EV93 predicts that neutral V(As) (site 2 of 3) in AlAs3Ga5P3 in P3m1 (36 atoms per supercell) (remark: doubtful) has a net magnetic moment of the simulation cell (spin only) of 1.001 Bohr magnetons and a largest atomic spin magnetic moment of 0.127 Bohr magnetons.

SOGGA predicts that Cl5Fr2OTa in I4mm has an electron effective mass of 1.80 m_0.

r2SCAN+SOC gives SmTl3 intermetallic in Pm-3m a calculated energy gap of 0.00 eV.

LDA predicts that a neutral Se vacancy (site 1 of 5) in a sheet of TiSn4S5Se5 (30-atom cell) has an E_vac − E_VBM of 5.84 eV.

r2SCAN predicts that Y(Zr) in C15 Co2Zr in Fd-3m (1 in every 8 substituted) has a cell length a of 6.866 Å, an average bond length at the dopant site (16 nearest neighbors) of 2.916 Å and a change in cell volume per atom of 1.116 %.

PBEsol predicts that Bi substituting for Sn in SnGe2Si9 in Cm (1 in 4) (remark: doubtful: it relaxed to a cell whose proportions differ from the given one's by over 8%) has a substitution energy of 0.98 eV.

HSE06 predicts that In6AsSb5 in C2 has a calculated largest eigenvalue gap in the neighborhood of the Fermi level of 0.235 eV and a calculated highest occupied to lowest unoccupied eigenvalue gap of 0.235 eV.

HSE06 gives neutral V(Sn) in In10Sn4Bi intermetallic in I4/m (30-atom supercell, elemental reference states) (remark: doubtful: it includes the strain energy of another functional's geometry) an E_form of -0.32 eV.

PBEsol+DMFT predicts that Sn(Cr) in potassium chromium oxide KCrO2 in C2/m (1 in every 8 substituted) has a max. long-lived d moment (PM state) of 2.954 Bohr magnetons and a largest instantaneous d-shell magnetic moment of 3.085 Bohr magnetons.

vdW-DF2 gives the (001) surface of LaPdGe2 in Cmcm (8.8 Å film) (remark: doubtful: it includes the strain energy of another functional's geometry) a surface energy per unit area of 0.57 J m-2.

rVV10 predicts that a (10-10) slab of Y3CuAl5 intermetallic (thickness ≈ 12 Å, indices referred to the ordered cell) has a density of states N(E) averaged over approximately EF ± 0.2 eV of 0.499 states/eV per atom.

PBEsol gives the platinum aluminum indium silicide Pt6Al3In5Si in R3 a formation energy per atom of -0.59 eV atom⁻¹.

PBEsol predicts that the strontium calcium indium nitride SrCaInN in Cmcm has a formation energy per atom of -0.69 eV atom⁻¹.

Measurements on undoped Ba2La2O12W2Zn (R-3) find a band gap of 3.75 eV (powder, diffuse reflectance). HSE06 predicts that Nb(W) in Ba2La2O12W2Zn in R-3 (1 in every 4 substituted) has a calculated largest eigenvalue gap in the neighborhood of the Fermi level of 4.235 eV, a net magnetic moment of the simulation cell (spin only) of 1 Bohr magnetons and a largest atomic spin magnetic moment of 0.207 Bohr magnetons.

HSE06 gives Ba3O5Si in I4/mcm a calculated largest eigenvalue gap in the neighborhood of the Fermi level of 5.013 eV and a calculated highest occupied to lowest unoccupied eigenvalue gap of 5.013 eV.

PBEsol gives neutral Mo(Zr) (site 2 of 4) in hafnium zirconium molybdenum nitride HfZr4MoN6 in Pm (24 atoms per supercell) a density of states N(E) averaged over approximately EF ± 0.4 eV of 0.430 states/eV per atom.

AM05 gives neutral Al(Ta) in Ta2CoAl3 intermetallic in R-3m (24 atoms per supercell) a density of states N(E) averaged over approximately EF ± 0.4 eV of 0.667 states/eV per atom.

r2SCAN predicts that Li(Pb) (next to 6 Se) in Pb5Se2Te3 in C2/m (1 in every 15 substituted) has a substitution energy of -0.25 eV.

As measured, bulk In2S3 (β, I41/amd) has a band gap of 2.0 eV (direct). HSE06+D3 predicts that a freestanding sheet of indium sulfide In2S3 in Cm (2L) has a calculated energy gap of 2.18 eV.

r2SCAN predicts that TiCoGe in Pnma has an atomic volume of 13.6 Å³ per atom.

HSE06 predicts that a neutral Pt vacancy (site 3 of 5) in NbMoPt14 in P4/mmm (32-atom cell) has a density of states N(E) averaged over approximately EF ± 0.4 eV of 0.717 states/eV per atom.

PBEsol predicts that the (100) Al4InPSb4 surface in I-4 (19.2 Å thick film) has an E_vac − E_VBM of 5.00 eV.

HSE06 gives Lu3TeSe2H3 in R32 an E_mix (ref. LuTeH and LuSeH, both P-6m2) of 25.66 meV per atom.

r2SCAN predicts that La2O in P4/mmm has a density of states N(E) averaged over approximately EF ± 0.4 eV of 0.876 states/eV per atom.

LDA predicts that Zn(Mg) in magnesium rhodium arsenide Mg4Rh7As6 in Im-3m (1 in every 8 substituted) has a density of states N(E) averaged over approximately EF ± 0.4 eV of 0.366 states/eV per atom.

PBEsol gives the (010) surface of Y6GaTe5 in C2/m (12.8 Å film) a calculated energy gap of 0.00 eV.

r2SCAN predicts that neutral V(Ba) in Ba2Sr3InGa5 intermetallic in P-6m2 (33 atoms per supercell) has an avg. 1NN radial relaxation around the defect (+ outward, − inward) of -0.061 Å and a max. displacement of host atoms of 0.510 Å.

r2SCAN predicts that NbRh intermetallic in Pmma has a cell length a of 13.69 Å, a cell parameter along the b axis of 2.843 Å, a lattice parameter c of 4.822 Å, a mass density of 10.39 g/cc, an avg. NN distance rNN of 2.756 Å and a smallest interatomic separation of 2.752 Å.

HSE06 gives neutral Ge(Te) (site 2 of 3) in Ge4SeTe3 in Cm (32-atom supercell, elemental reference states) (remark: doubtful: it includes the strain energy of another functional's geometry) an E_form of 1.46 eV.

rev-vdW-DF2 gives Hf2S4Se2Ti in C2/m an atomic volume of 21.9 Å³ per atom.

r2SCAN+SOC predicts that Pb(Al) in copper aluminum sulfide Cu2AlS3 in Cc (1 in every 6 substituted) has a density of states N(E) averaged over approximately EF ± 0.4 eV of 0.476 states/eV per atom.

HSE06 gives Y3Cu intermetallic in P4/mmm a calculated energy gap of 0.00 eV.